DFT results

## Al2Au2C3 (space group R3m), under 4.5 GPa
DFT-LDA results
DOS near E_F (about ±0.2 eV): 0.394 states/eV per atom

## Cu4Ti3 (space group I4/mmm), biaxially strained by +2.4% in the (001) plane, cell otherwise fixed
PBEsol+SOC results
DOS near E_F (about ±0.2 eV): 0.538 states/eV per atom
largest atomic spin magnetic moment: 0.286 Bohr magnetons
maximum absolute site-resolved orbital moment m_orb: 0.003 Bohr magnetons
observed: unstrained Cu4Ti3 (I4/mmm): ordered moment = 0.17 μB (single crystal, for Ti, 5 K, single-crystal neutron diffraction)